Li2CaSi4S4 [P-3m1] by hybrid DFT (HSE06) → calculated minimum direct band gap 1.56 eV
Na2Cr3Hf4Si3O24 [P-1] by hybrid DFT (HSE06) → calculated minimum direct band gap 1.17 eV
Zn4B6O13 [No. 217] by hybrid DFT (HSE06) → calculated minimum direct band gap 5.64 eV [experiment: band gap = 5.82 eV (powder, absorption spectroscopy)]
ordered GeTe0.75Se0.25 [No. 6] by hybrid DFT (HSE06) → calculated minimum direct band gap 0.96 eV
calcite lutetium borate by PBE0 → calculated minimum direct band gap 8.01 eV, density 6.83 g/cm^3, decomposition energy ΔEd (compound minus competing phases) 18 meV per atom [experiment: LuBO3 (phase not stated): density = 6.9 g/cm³]
Se8S [No. 5] by hybrid DFT (HSE06) → calculated minimum direct band gap 1.88 eV
NaAg3Si2O6 [Pca21] by hybrid DFT (HSE06) → calculated minimum direct band gap 2.62 eV
ScLaP2O2N4 [No. 15] by hybrid DFT (HSE06) → calculated minimum direct band gap 4.80 eV, calculated Eg^SOC 4.66 eV, density 4.67 g/cm^3, decomposition energy ΔEd (compound minus competing phases) 25 meV per atom